crystal & symmetry & case & theory & remark & result & experiment \\
\hline
AgNO$_{3}$ & R-3c & [0001], [11-20] shear strain component = +4.5% & r2SCAN & - & mean distance to the nearest neighbour 1.486 Å; shortest distance from O to its first shell of neighbours 1.255 Å; longest distance from O to its first shell of neighbours 1.258 Å & - \\
PtPdCu$_{6}$ & P4/mmm & - & r2SCAN+rVV10 & - & volume 12 Å³ per atom & - \\
KHF$_{2}$ & R-3m & - & PBEsol & - & calculated smallest direct gap 6.909 eV & - \\
Cr$_{3}$ReFe$_{2}$Al$_{2}$ & Fmmm & - & PBEsol & - & elastic Debye temperature 548.9 K & - \\
Ca$_{2}$InSbO$_{6}$ & C2/m & (100) biaxial strain, ε = +1.6% & RS-DDH & - & calculated band gap 4.5 eV & unstrained Ca2InSbO6 (P21/c): band gap = 4.5 eV (powder, diffuse reflectance) \\
PdSO$_{4}$ & C2/c & - & PBEsol & - & lowest optical phonon at the zone centre (negative if imaginary) 101.4 cm⁻¹ & - \\
Ag$_{2}$AuTlTiSe$_{4}$ & P-42m & - & HSE06 & - & density 6.249 g/cm³; mean distance to the nearest neighbour 2.580 Å; lattice constant a 6.491 Å; lattice constant c 6.185 Å; mean distance from the Se site to its 4 nearest neighbours 2.608 Å & - \\
Cu$_{3}$VS$_{3}$Se & R3m & +1.5% axial strain along [11-20] at fixed cross-section & r2SCAN+SOC & - & energy relative to the unstrained cell 1.066 meV/atom; uniaxial stress, positive in tension 1.129 GPa & - \\
LaTiPt$_{2}$Al & I-4m2 & - & r2SCAN & - & density 9.991 g/cm³; mean distance to the nearest neighbour 2.714 Å; lattice constant a 4.173 Å; lattice constant c 11.53 Å; mean distance from the La site to its 16 nearest neighbours 3.405 Å & - \\
TaWSe$_{3}$Te & P3m1 & (0001) biaxial strain, ε = +3% & rev-vdW-DF2 & - & lowest optical phonon at the zone centre (negative if imaginary) 16.06 cm⁻¹ & - \\
Rb$_{2}$AuBr & Cmcm & - & WC & - & volume 38 Å³ per atom & - \\
NiZn4Cu2 & I4/mmm & on the lattice of NiAu4Cu2 & PBEsol & - & magnetic moment 0.0 μB per atom & - \\
Sr$_{2}$AuO$_{4}$ & I4/mmm & keeping the Sr$_{2}$CuO$_{4}$ lattice & HSE06 & - & lowest optical phonon at the zone centre (negative if imaginary) 123.6 cm⁻¹ & - \\
NiCuAl$_{2}$ & P3m1 & - & PBEsol & - & volume 13 Å³ per atom & - \\
NbPtSi & P4/nmm & - & HSE06 & - & calculated band gap 0.0 eV & - \\
Zr$_{3}$Ni & P4/mmm & - & HSE06 & - & bulk modulus 116 GPa & - \\
LaPtNiGa & R3m & - & r2SCAN & - & volume 20 Å³ per atom & - \\
LaTaO4 & Cmc21 & -3% biaxial strain in the (100) plane & PET-MAD-S 1.6 (machine-learned potential) & without LO-TO splitting & highest zone-center phonon 836 cm⁻¹ & unstrained LaTaO4 (P21/c): highest zone-centre phonon = 832 cm⁻¹ (polycrystal, 97.5% dense, infrared reflectivity fit) \\
HgSnZn$_{2}$Te$_{4}$ & I-4 & - & PBEsol & without LO-TO splitting & highest zone-center phonon 177 cm⁻¹ & - \\
Hg3ZnSe2Te2 & R3m & - & BLYP & doubtful: it includes the strain energy of another functional's geometry & formation energy -0.1 eV per atom & - \\
CoAl$_{4}$ & R-3m & - & r2SCAN & - & density of states within about 0.2 eV of the Fermi level 0.418 states/eV per atom; spin polarisation near the Fermi level -23.60 %; largest spin moment on one atom 1.058 μB & - \\
Cs$_{2}$Cd$_{2}$SSe$_{2}$ & C2/m & (100) biaxial strain, ε = +1% & SevenNet-0+D3(BJ) (machine-learned potential) & - & energy relative to the unstrained cell 0.696 meV/atom; mean in-plane stress, positive in tension 0.330 GPa & - \\
Ga$_{6}$PAs$_{5}$ & P3m1 & - & r2SCAN & - & electron effective mass 0.14 electron masses & - \\
Ag2S4TiZn & I-4 & - & AM05 & - & formation energy -0.6 eV per atom & - \\
BaMgO2 & Pmma & - & PET-OMat-S (machine-learned potential) & - & volume 20 Å³ per atom & - \\
AgNi$_{2}$VS$_{4}$ & P-42m & - & PBEsol & without LO-TO splitting & highest zone-center phonon 446 cm⁻¹ & - \\
BaZnO2 & Cmcm & at 5 GPa & PBEsol & without LO-TO splitting & highest zone-center phonon 668 cm⁻¹ & - \\
NbWSi2C4 & P3m1 & - & HSE06 & - & calculated band gap 0.0 eV & - \\
KSnH & Ama2 & - & HSE06 & - & longest distance from Sn to its first shell of neighbours 1.803 Å & - \\
In$_{2}$B$_{3}$As$_{2}$Sb$_{3}$ & R3m & - & SevenNet-0 (machine-learned potential) & - & volume 22 Å³ per atom & - \\
Mg$_{3}$Au$_{2}$Zn & Cmmm & - & r2SCAN & - & density of states within about 0.2 eV of the Fermi level 0.268 states/eV per atom; Drude plasma energy (mean over directions) 8.037 eV; resistivity times mean free path, ρλ (mean over directions) 10.05 10⁻¹⁶ Ω m² & - \\
CaBiAlO$_{4}$ & C2/m & - & r2SCAN & - & volume 16 Å³ per atom & - \\